{"formula": "hexagonal B3N2As", "sg": "P-6m2", "xc": "PET-OMat-S (machine-learned potential)", "remark": "doubtful: it includes the strain energy of another functional's geometry", "formation energy from the elements [eV per atom]": -0.2}
{"formula": "orthorhombic CoAuSn8", "sg": "C222", "case": "in the unit cell of PdAuSn8", "xc": "DFT (r2SCAN)", "electronic density of states near the Fermi level (within about 0.2 eV) [states/eV per atom]": 0.382}
{"formula": "rhombohedral RuCo3", "sg": "R-3m", "xc": "DFT-PBEsol", "electronic density of states near the Fermi level (within about 0.2 eV) [states/eV per atom]": 1.362, "Fermi velocity averaged over the Fermi surface [10⁵ m/s]": 3.019, "spin polarization P close to the Fermi level [%]": -34.48, "largest local magnetic moment (spin contribution) [μB]": 1.624}
{"formula": "trigonal ordered InSe0.75S0.25", "sg": "P3m1", "case": "P3m1 ordering, 17% unlike pairs", "xc": "hybrid DFT (HSE06)", "computed band-gap energy [eV]": 1.1}
{"formula": "rock-salt zirconium nitride", "sg": "Fm-3m", "xc": "AM05", "atomic volume [A^3/atom]": 12, "lab value": "volume = 11.99 Å³/atom (diffraction)"}
{"formula": "Fe2SeTe", "sg": "P4mm", "xc": "MACE-MPA-0 (machine-learned potential)", "remark": "doubtful: it includes the strain energy of another functional's geometry", "formation energy from the elements [eV per atom]": -0.1}
{"formula": "trigonal Hf2ZrS5Se", "sg": "P3m1", "case": "biaxially strained by +0.75% in the (0001) plane", "xc": "PBE+D3(BJ)", "computed band-gap energy [eV]": 0.5}
{"formula": "trigonal HfSTe", "sg": "P3m1", "xc": "optB88-vdW", "remark": "without LO-TO splitting", "highest-frequency Γ mode without LO–TO splitting [cm⁻¹]": 272}
{"formula": "paraelectric lithium niobate", "case": "biaxially strained by +3% in the (0001) plane", "xc": "DFT-PBEsol", "atomic volume [A^3/atom]": 11, "lab value": "unstrained LiNbO3 (R-3c): volume = 10.29 Å³/atom (diffraction)"}
{"formula": "Li6O2ClBr", "sg": "P4/mmm", "case": "+2% biaxial strain in the (001) plane, other dimensions held", "xc": "DFT (LDA)", "electron effective mass [m_e]": 0.41}
{"formula": "cubic ordered Ga0.75Al0.25N", "sg": "P-43m", "case": "-0.5% uniaxial strain parallel to [111]", "xc": "DFT-PBEsol", "remark": "without LO-TO splitting", "highest-frequency Γ mode without LO–TO splitting [cm⁻¹]": 696}
{"formula": "monoclinic Bi2As4SeTe8", "sg": "Cm", "case": "in the unit cell of Bi2Sb4SeTe8", "xc": "r2SCAN+D3(BJ)", "remark": "doubtful", "electron effective mass [m_e]": 0.14}
{"formula": "cubic RbSnBr3 (rubidium tin bromide)", "sg": "Pm-3m", "xc": "DFT-PBE", "atomic volume [A^3/atom]": 40}
{"formula": "cubic ordered Mg0.75Zn0.25Te", "sg": "P-43m", "case": "biaxially strained by -2% in the (111) plane", "xc": "TPSS", "hole effective mass (harmonic mean over directions) [m_e]": 0.370, "elastic strain energy [meV/atom]": 6.801, "average in-plane stress (σxx + σyy)/2 (tensile > 0) [GPa]": -1.413}
{"formula": "TiRuNiPt", "sg": "P4mm", "xc": "PET-OMat-S (machine-learned potential)", "formation energy from the elements [eV per atom]": -0.3}
{"formula": "hcp silver", "case": "biaxially strained by -2.4% in the (0001) plane", "xc": "EAM (force field)", "lowest zone-centre optic mode frequency (negative when imaginary) [cm⁻¹]": 73.44}
{"formula": "tetragonal Sr2ZrOsO6", "sg": "P4/mmm", "xc": "DFT-PBEsol", "electronic density of states near the Fermi level (within about 0.2 eV) [states/eV per atom]": 0.325, "spin polarization P close to the Fermi level [%]": 3.17, "largest local magnetic moment (spin contribution) [μB]": 0.195}
{"formula": "defect chalcopyrite zinc indium telluride", "case": "biaxially strained by +1.6% in the (001) plane", "xc": "DFT-PBE", "lattice constant a [Å]": 6.349, "cell length c [Å]": 12.43, "density [g cm⁻³]": 5.339, "average distance from each atom to its closest neighbor [Å]": 2.752, "shortest Te nearest-neighbour distance [Å]": 2.710, "longest Te bond length in the first coordination shell [Å]": 2.860, "lab value": "unstrained ZnIn2Te4 (defect chalcopyrite, I-4): a = 6.122, c = 12.24 Å (298 K), density = 5.83 g/cm³"}
{"formula": "ZnO", "sg": "F-43m", "case": "+1.5% biaxial strain in the (111) plane", "xc": "PET-OMat-S (machine-learned potential)", "lowest zone-centre optic mode frequency (negative when imaginary) [cm⁻¹]": 346.6}
{"formula": "trigonal InAl2Bi3", "sg": "P3m1", "xc": "PET-MAD-S 1.6 (machine-learned potential)", "formation energy from the elements [eV per atom]": 0.0}
{"formula": "tetragonal ordered Hf0.75Zr0.25O2", "sg": "P-4m2", "case": "biaxially strained by +1.5% in the (100) plane", "xc": "PBE0@PBE", "computed band-gap energy [eV]": 7.1}
{"formula": "orthorhombic TiGeSi", "sg": "Pmc21", "xc": "DFT-PBE", "electronic density of states near the Fermi level (within about 0.4 eV) [states/eV per atom]": 0.306}
{"formula": "Mg10TlIn", "sg": "C2", "case": "-2.4% biaxial strain in the (001) plane", "xc": "DFT (r2SCAN)", "lattice constant a [Å]": 10.57, "cell length b [Å]": 5.374, "cell length c [Å]": 9.686, "density [g cm⁻³]": 3.552, "average distance from each atom to its closest neighbor [Å]": 3.090, "shortest In nearest-neighbour distance [Å]": 3.091}
{"formula": "Mg4ZnS5", "sg": "C2/m", "xc": "DFT (r2SCAN)", "hole effective mass (harmonic mean over directions) [m_e]": 0.652}
{"formula": "cubic TiZn", "sg": "Pm-3m", "case": "in the unit cell of MnZn", "xc": "DFT (LDA)", "Voigt–Reuss–Hill shear modulus [GPa]": 89.89, "Young's modulus (Voigt–Reuss–Hill average) [GPa]": 243.2, "elastic constant C11 [GPa]": 317.5, "elastic constant C12 [GPa]": 253.7, "elastic constant C44 [GPa]": 174.2, "Poisson's ratio (Voigt–Reuss–Hill average)": 0.353}
{"formula": "monoclinic FeOCl (iron oxychloride)", "sg": "P2/c", "case": "-0.5% uniaxial strain parallel to [100]", "xc": "rev-vdW-DF2", "magnetic moment [μB per atom]": 0.0}
{"formula": "Zn2SSe", "sg": "P3m1", "xc": "PBE+U", "electron effective mass [m_e]": 0.16}
{"formula": "Mn3CoNi4", "sg": "Cmmm", "xc": "DFT-PBE", "atomic volume [A^3/atom]": 12}
{"formula": "tetragonal TaSiC2", "sg": "P-4m2", "xc": "SevenNet-l3i5 (machine-learned potential)", "atomic volume [A^3/atom]": 12}
{"formula": "tetragonal EuFe4P2", "sg": "P42/mnm", "xc": "PBE+U", "atomic volume [A^3/atom]": 13}
{"formula": "half-Heusler titanium cobalt antimonide", "case": "biaxially strained by +2.4% in the (111) plane", "xc": "DFT-PBE", "atomic volume [A^3/atom]": 18}
{"formula": "tetragonal Ca3Ga2O5Cl2", "sg": "I4/mmm", "case": "-2% uniaxial strain parallel to [110]", "xc": "PBE+D3(BJ)", "lattice constant a [Å]": 3.797, "cell length c [Å]": 23.38, "density [g cm⁻³]": 4.046, "average distance from each atom to its closest neighbor [Å]": 2.215, "shortest Ca nearest-neighbour distance [Å]": 2.396, "longest Ca bond length in the first coordination shell [Å]": 2.896}